{"compound": "Ni5Sn", "space_group": "C2/m", "method": "GGA-PBEsol", "ΔHf [eV atom⁻¹]": -0.10}
{"compound": "Cd5S2Se3", "space_group": "#166", "method": "PET-OMAD-S (machine-learned potential)", "ΔHf [eV atom⁻¹]": -0.49}
{"compound": "magnesium tin zinc oxide MgSnZn2O4", "space_group": "#25", "method": "rVV10", "cell volume per atom [Å³ per atom]": 14.4}
{"compound": "chromium germanide Cr7Ge", "space_group": "#200", "system": "+1% biaxial strain in (001), no Poisson relaxation", "method": "r2SCAN meta-GGA", "remark": "without LO-TO splitting", "highest-frequency Γ mode without LO–TO splitting [cm⁻¹]": 320}
{"compound": "TaGeSi", "space_group": "#12", "method": "r2SCAN meta-GGA", "density [g/cc]": 10.20, "mean nearest-neighbor separation [angstrom]": 2.709, "length of lattice vector a [angstrom]": 8.939, "lattice constant b [angstrom]": 3.323, "unit-cell edge length c [angstrom]": 6.656, "β (conventional cell) [°]": 111.8}
{"compound": "In5P3AsSb", "space_group": "#8", "method": "r2SCAN meta-GGA", "conduction-band effective mass [m_0]": 0.04}
{"compound": "barium strontium scandium telluride BaSrSc2Te6", "space_group": "#8", "method": "GGA-PBEsol", "K0 [GPa]": 25}
{"compound": "MgIn2GeN4", "space_group": "#121", "method": "HSE06 hybrid DFT", "calculated lowest direct bandgap [eV]": 1.949}
{"compound": "titanium hafnium antimonide Ti2HfSb", "space_group": "#123", "system": "fixed Ti2NbSb cell", "method": "HSE06 hybrid DFT", "calculated bandgap energy [eV]": 0.00}
{"compound": "cadmium mercury selenide Cd3Hg2Se5", "space_group": "#160", "method": "r2SCAN meta-GGA", "remark": "without LO-TO splitting", "highest-frequency Γ mode without LO–TO splitting [cm⁻¹]": 192}
{"compound": "RbAlAsH", "space_group": "#156", "method": "HSE06 hybrid DFT", "calculated bandgap energy [eV]": 2.86}
{"compound": "gallium orthoniobate", "space_group": "#12", "system": "+4.5% biaxial strain in (010), no Poisson relaxation", "method": "HSE06 hybrid DFT", "calculated lowest direct bandgap [eV]": 5.462, "ΔE vs. the undeformed cell [meV/atom]": 55.78, "⟨σ∥⟩ (tension positive) [GPa]": 13.69}
{"compound": "magnesium mercury selenide Mg3HgSe4", "space_group": "#215", "system": "+1.6% biaxial strain parallel to (111)", "method": "r2SCAN0", "calculated bandgap energy [eV]": 3.00}
{"compound": "Mg6SiAl", "space_group": "#123", "method": "optB88-vdW", "cell volume per atom [Å³ per atom]": 20.0}
{"compound": "CsBiS2", "space_group": "R3m", "method": "PET-OMat-S+D3(BJ) (machine-learned potential)", "lowest optical phonon frequency at Γ (imaginary shown as negative) [cm⁻¹]": 44.30}
{"compound": "indium(II) selenide", "space_group": "#12", "system": "ε_[001] = -4.5%, uniaxial", "method": "vdW-DF2", "remark": "without LO-TO splitting", "highest-frequency Γ mode without LO–TO splitting [cm⁻¹]": 187, "measured": "unstrained InSe (gamma (layered), R3m): highest zone-centre phonon = 227 cm⁻¹ (Raman)"}
{"compound": "Ti-Co-Cu-Al compound Ti4CoCuAl4", "space_group": "#38", "method": "EAM (force field)", "remark": "doubtful: it relaxed to a cell whose proportions differ from the given one's by over 8%", "K0 [GPa]": 77}
{"compound": "Au2CuSbSe4", "space_group": "#121", "system": "P = 1.5 GPa", "method": "r2SCAN+SOC", "calculated bandgap energy [eV]": 0.00}
{"compound": "CsYIn2I5Br", "space_group": "#1", "method": "GGA-PBEsol", "average distance between each I atom and its closest neighbour [angstrom]": 3.017}
{"compound": "Mn-Au compound MnAu2", "space_group": "#71", "method": "GGA-PBEsol", "lowest optical phonon frequency at Γ (imaginary shown as negative) [cm⁻¹]": 115.2}
{"compound": "PtS2Cl2", "space_group": "#12", "system": "ε_[010] = +2.4%, uniaxial", "method": "LDA (VWN)", "calculated lowest direct bandgap [eV]": 0.612}
{"compound": "K2LaYO4", "space_group": "P2/m", "system": "+1.12% shear strain between [010] and [001]", "method": "DD-RSH-CAM", "calculated lowest direct bandgap [eV]": 6.850}
{"compound": "RbAlPH", "space_group": "P63mc", "method": "SCAN", "ΔHf [eV atom⁻¹]": -0.60}
{"compound": "Ba-Zn-In compound BaZnIn3", "space_group": "#119", "method": "r2SCAN meta-GGA", "remark": "without LO-TO splitting", "highest-frequency Γ mode without LO–TO splitting [cm⁻¹]": 150}
{"compound": "Si5C", "space_group": "#119", "system": "+0.75% biaxial strain parallel to (001)", "method": "GGA-PBEsol", "calculated bandgap energy [eV]": 0.00}
{"compound": "La-Sc compound La4Sc", "space_group": "#87", "method": "r2SCAN meta-GGA", "length of lattice vector a [angstrom]": 8.178, "unit-cell edge length c [angstrom]": 5.115, "density [g/cc]": 5.830, "mean nearest-neighbor separation [angstrom]": 3.566}
{"compound": "MgAlB4", "space_group": "Immm", "method": "HSE06 hybrid DFT", "remark": "doubtful: it includes the strain energy of another functional's geometry", "ΔHf [eV atom⁻¹]": -0.13}
{"compound": "barium gallium antimonide BaGa2Sb", "space_group": "#99", "method": "SCAN+rVV10", "cell volume per atom [Å³ per atom]": 28.9}
{"compound": "Ta-Nb-Ni compound Ta2NbNi", "space_group": "#123", "method": "RPA@r2SCAN", "ΔHf [eV atom⁻¹]": -0.02}
{"compound": "rubidium lithium zinc sulfide RbLiZnS2", "space_group": "#15", "method": "GGA-PBEsol", "ΔHf [eV atom⁻¹]": -1.13}
{"compound": "Nd3InN", "space_group": "Pm-3m", "method": "PBEsol+U+SOC", "electronic density of states near the Fermi level (within about 0.2 eV) [states/eV per atom]": 0.440, "largest local magnetic moment (spin contribution) [Bohr magnetons]": 2.869, "largest single-atom μ_orb (magnitude) [Bohr magnetons]": 2.024}
{"compound": "magnesium cadmium phosphide Mg2CdP2", "space_group": "#156", "method": "r2SCANh", "calculated bandgap energy [eV]": 1.66}